First-principles data

DFT (PBEsol) gives hexagonal U3Ru2NiAl3 in P-62m an a-axis length of 6.760 Å, a unit cell dimension c of 3.944 Å, a density of 11.23 g cm⁻³ and a mean nearest-neighbor separation of 2.654 Å.

DFT (r2SCAN) predicts that orthorhombic Ag2HgSiS2Se2 in Fmm2 has an a-axis length of 8.010 Å, a b lattice parameter of 8.199 Å, a unit cell dimension c of 11.76 Å, a density of 5.733 g cm⁻³ and a mean nearest-neighbor separation of 2.335 Å.

DFT (r2SCAN) predicts that monoclinic ordered Ge1.25Si1.75C in Pm (-1% uniaxial strain parallel to [001]) has an a-axis length of 7.111 Å, a b lattice parameter of 3.523 Å, a unit cell dimension c of 10.49 Å, a density of 4.072 g cm⁻³, a mean nearest-neighbor separation of 2.072 Å and a shortest Ge nearest-neighbour distance of 2.007 Å.

hybrid DFT (HSE06) gives R-Nb2O5 (-1% isotropic strain within the (010) plane) an a-axis length of 12.71 Å, a b lattice parameter of 3.836 Å, a unit cell dimension c of 3.927 Å, a density of 4.613 g cm⁻³, a mean nearest-neighbor separation of 1.845 Å and a shortest O nearest-neighbour distance of 1.764 Å. Measurements on unstrained Nb2O5 (phase not stated) find a density of 4.47 g/cm³ (theoretical (fully dense)).

DFT (PBEsol) predicts that tetragonal BaTiO3 has an a-axis length of 3.959 Å, a unit cell dimension c of 4.036 Å, a density of 6.120 g cm⁻³ and a mean nearest-neighbor separation of 2.089 Å. As measured, it has a = 3.995, c = 4.034 Å (tetragonal, phase stable 278-393 K) and a density of 5.9 g/cm³ (single crystal, given as specific gravity).

DFT (r2SCAN) predicts that monoclinic ordered Ta0.5Nb0.5Pd3 in P2_1/m (pressurized to 2 GPa) has an a-axis length of 4.852 Å, a b lattice parameter of 4.558 Å, a unit cell dimension c of 10.98 Å, a density of 12.48 g cm⁻³, a mean nearest-neighbor separation of 2.741 Å and a shortest Ta nearest-neighbour distance of 2.736 Å.

HSE06+D3 predicts that monoclinic C14H14Cl2N2O4Pt in C2/c (pressurized to 1.5 GPa) has an a-axis length of 13.17 Å, a b lattice parameter of 7.978 Å, a unit cell dimension c of 14.21 Å, a density of 2.424 g cm⁻³, a mean nearest-neighbor separation of 1.230 Å and a shortest N nearest-neighbour distance of 1.339 Å. As measured, C14H14Cl2N2O4Pt (C2/c) has a = 13.056, b = 8.203, c = 15.312 Å (single crystal, 150 K, single-crystal X-ray diffraction, on the paper's own axes).

DFT (PBEsol) predicts that orthorhombic PuRu2Si2 in Fmmm (remark: not the ground state) has an a-axis length of 5.786 Å, a b lattice parameter of 5.808 Å, a unit cell dimension c of 9.641 Å, a density of 10.30 g cm⁻³, a mean nearest-neighbor separation of 2.520 Å and a shortest Pu nearest-neighbour distance of 3.145 Å.

DFT (r2SCAN) gives monoclinic CdCuZn2O4 in P2/m (pressurized to 4 GPa) an a-axis length of 5.323 Å, a b lattice parameter of 3.080 Å, a unit cell dimension c of 5.343 Å, a density of 7.360 g cm⁻³, a mean nearest-neighbor separation of 2.044 Å and a shortest O nearest-neighbour distance of 1.947 Å.

DFT (r2SCAN) gives rock salt GeS an a-axis length of 5.387 Å, a density of 4.447 g cm⁻³ and a mean nearest-neighbor separation of 2.694 Å. Experiment gives GeS (amorphous) a density of 3.31 g/cm³.

DFT (PBEsol) predicts that μ-Nb6Co7 in R-3m (-2% uniaxial strain parallel to [0001]) has an a-axis length of 4.837 Å, a unit cell dimension c of 25.16 Å, a density of 9.478 g cm⁻³, a mean nearest-neighbor separation of 2.471 Å, a shortest Nb nearest-neighbour distance of 2.553 Å and a first-shell Nb bond distance (max.) of 3.080 Å.

DFT (r2SCAN) predicts that hexagonal NiAuCu3In in P-6m2 has an a-axis length of 4.328 Å, a unit cell dimension c of 5.204 Å, a density of 11.04 g cm⁻³ and a mean nearest-neighbor separation of 2.533 Å.

HSE06+D3 predicts that orthorhombic InNbF8 in Amm2 has an a-axis length of 7.032 Å, a b lattice parameter of 6.337 Å, a unit cell dimension c of 5.709 Å, a density of 4.696 g cm⁻³ and a mean nearest-neighbor separation of 1.967 Å.

DFT (r2SCAN) predicts that HfZrTi2Pd4Cu4Ga4 in I-42m (at 2.5 GPa) has an a-axis length of 6.075 Å, a unit cell dimension c of 12.71 Å, a density of 9.380 g cm⁻³, a mean nearest-neighbor separation of 2.637 Å, a shortest Hf nearest-neighbour distance of 2.698 Å and a first-shell Hf bond distance (max.) of 3.200 Å.

HSE06+D3 predicts that triclinic As2SO2 in P1 (P1-ordered, unlike-pair fraction 67%) has an a-axis length of 9.094 Å, a b lattice parameter of 4.849 Å, a unit cell dimension c of 5.401 Å, a density of 3.388 g cm⁻³ and a mean nearest-neighbor separation of 1.878 Å.

rev-vdW-DF2 gives tetragonal Bi3S3O2 in I4/mmm an a-axis length of 3.958 Å, a unit cell dimension c of 42.56 Å, a density of 7.521 g cm⁻³ and a mean nearest-neighbor separation of 2.423 Å. As measured, it has a = 3.967, c = 41.285 Å (diffraction).

DFT (r2SCAN) predicts that orthorhombic ordered CaNbSn0.5Ge0.5 in Cmcm (-0.5% uniaxial strain parallel to [010]) has an a-axis length of 5.840 Å, a b lattice parameter of 16.52 Å, a unit cell dimension c of 5.834 Å, a density of 5.396 g cm⁻³, a mean nearest-neighbor separation of 2.901 Å and a shortest Sn nearest-neighbour distance of 2.927 Å.

DFT (PBEsol) gives parawollastonite-type CdSiO3 (+1% uniaxial strain parallel to [010]) an a-axis length of 6.951 Å, a b lattice parameter of 7.354 Å, a unit cell dimension c of 15.01 Å, a density of 4.914 g cm⁻³, a mean nearest-neighbor separation of 1.745 Å and a shortest O nearest-neighbour distance of 1.604 Å. Experimentally, CdSiO3 (P21/c) has a = 6.946, b = 7.256, c = 15.07 Å (on the paper's own axes). Experimentally, unstrained CdSiO3 (monoclinic, P21/c) has a density of 5.1 g/cm³ (298 K).

hybrid DFT (HSE06) predicts that trigonal SrGaSiH in P3m1 has an a-axis length of 4.172 Å, a unit cell dimension c of 4.984 Å and a density of 4.121 g cm⁻³. When SrGaSiH (P3m1) is measured, a = 4.188, c = 5.003 Å (diffraction).

DFT (r2SCAN) predicts that orthorhombic LaLuO3 (-1.2% isotropic strain within the (100) plane) has an a-axis length of 6.079 Å, a b lattice parameter of 8.286 Å, a unit cell dimension c of 5.756 Å, a density of 8.291 g cm⁻³, a mean nearest-neighbor separation of 2.232 Å and a shortest O nearest-neighbour distance of 2.200 Å.

DFT (r2SCAN) gives hexagonal Hf3Zr3GaBi2 in P-62m an a-axis length of 7.622 Å, a unit cell dimension c of 3.987 Å, a density of 10.73 g cm⁻³, a mean nearest-neighbor separation of 2.857 Å, a shortest Hf nearest-neighbour distance of 2.683 Å and a first-shell Hf bond distance (max.) of 3.456 Å.

r²SCAN+D3(BJ) gives monoclinic SiH2F2 in C2/c (remark: doubtful) an a-axis length of 8.519 Å.

DFT (r2SCAN) gives rhombohedral ordered Sn0.25Ge0.75S0.5Te0.5 in R-3m an a-axis length of 4.102 Å, a unit cell dimension c of 39.89 Å, a density of 5.623 g cm⁻³ and a mean nearest-neighbor separation of 2.859 Å.

DFT (PBEsol) gives orthorhombic Fe5Ir in Cmmm an a-axis length of 4.042 Å, a b lattice parameter of 8.641 Å, a unit cell dimension c of 4.043 Å, a density of 11.09 g cm⁻³ and a mean nearest-neighbor separation of 2.462 Å.

DFT (r2SCAN) predicts that hexagonal AgSn in P6/mmm has an a-axis length of 5.801 Å, a unit cell dimension c of 4.929 Å, a density of 7.858 g cm⁻³ and a mean nearest-neighbor separation of 2.927 Å.

DFT (r2SCAN) gives Mg7CuO8 in R-3m (at 10 GPa) an a-axis length of 2.919 Å, a unit cell dimension c of 57.16 Å, a density of 4.272 g cm⁻³, a mean nearest-neighbor separation of 2.059 Å, a shortest O nearest-neighbour distance of 2.041 Å and a first-shell O bond distance (max.) of 2.091 Å.

DFT (r2SCAN) gives Ga2Sn4BiAs in Aem2 an a-axis length of 8.955 Å, a b lattice parameter of 8.903 Å, a unit cell dimension c of 12.64 Å, a density of 5.921 g cm⁻³, a mean nearest-neighbor separation of 2.691 Å and a shortest Ga nearest-neighbour distance of 2.626 Å.

DFT (PBEsol) gives chalcopyrite MgSiN2 in I-42d (-1.2% biaxial strain in the (001) plane) an a-axis length of 4.553 Å, a unit cell dimension c of 8.145 Å, a density of 3.163 g cm⁻³, a mean nearest-neighbor separation of 1.835 Å, a shortest Si nearest-neighbour distance of 1.753 Å and a first-shell Si bond distance (max.) of 1.753 Å. In experiments on unstrained MgSiN2 (Pna21), the density is 3140 kg/m³ (ceramic, 300 K).

DFT (r2SCAN) gives tetragonal Zr4Pd5In in P4/mmm (+2% uniaxial strain parallel to [110]) an a-axis length of 3.400 Å, a unit cell dimension c of 16.06 Å, a density of 9.049 g cm⁻³, a mean nearest-neighbor separation of 2.848 Å, a shortest Zr nearest-neighbour distance of 2.809 Å and a first-shell Zr bond distance (max.) of 3.400 Å.

DFT (r2SCAN) predicts that monoclinic ordered Ga0.25Al0.75As0.5P0.5 in Pm has an a-axis length of 5.561 Å, a b lattice parameter of 3.940 Å, a unit cell dimension c of 7.884 Å, a density of 3.484 g cm⁻³, a mean nearest-neighbor separation of 2.387 Å and a cell angle beta (conventional cell) of 90.02 degrees.

hybrid DFT (HSE06) predicts that ZrSnO4 in I41md has an a-axis length of 6.800 Å, a unit cell dimension c of 6.463 Å, a density of 6.088 g cm⁻³ and a mean nearest-neighbor separation of 2.069 Å.

DFT (r2SCAN) predicts that trigonal NbWCo10 in P312 (pressurized to 1.5 GPa) has an a-axis length of 4.392 Å, a unit cell dimension c of 8.268 Å, a density of 10.41 g cm⁻³, a mean nearest-neighbor separation of 2.491 Å, a shortest Co nearest-neighbour distance of 2.459 Å and a first-shell Co bond distance (max.) of 2.602 Å.